First-principles data

crystal; symmetry; system; method; result; measured
Ba2 F2 Fe2 O1 S2; I4/mmm; -2.4% uniaxial deformation along [001]; GGA-PBEsol; "lattice constant a 4.068 Å; lattice constant c 18.64 Å; density 5.431 g/cm³; mean distance to the nearest neighbour 2.400 Å; shortest distance from S to its first shell of neighbours 2.571 Å; longest distance from S to its first shell of neighbours 2.571 Å"; unstrained Ba2 F2 Fe2 O1 S2 (I4/mmm): a = 4.124, c = 19.088 Å
Hf2MoCN2; P3m1; -1% biaxial strain in the (0001) plane; GGA-PBEsol; "lattice constant a 3.140 Å; lattice constant c 7.728 Å; density 12.40 g/cm³; mean distance to the nearest neighbour 2.176 Å; shortest distance from N to its first shell of neighbours 2.149 Å; longest distance from N to its first shell of neighbours 2.302 Å"; -
Br3 I3 Zr2; Pm; -; PBE+D3(BJ); "lattice constant a 6.831 Å; lattice constant b 6.316 Å; lattice constant c 7.085 Å; density 4.934 g/cm³; mean distance to the nearest neighbour 2.774 Å; β of the conventional cell 117.9 °"; -
Br6 Cd1 Cs2 Pb1; Pmm2; +2.4% uniaxial deformation along [010]; LDA; "lattice constant a 5.581 Å; lattice constant b 11.28 Å; lattice constant c 5.619 Å; density 5.001 g/cm³; mean distance to the nearest neighbour 2.956 Å; shortest distance from Pb to its first shell of neighbours 2.791 Å"; -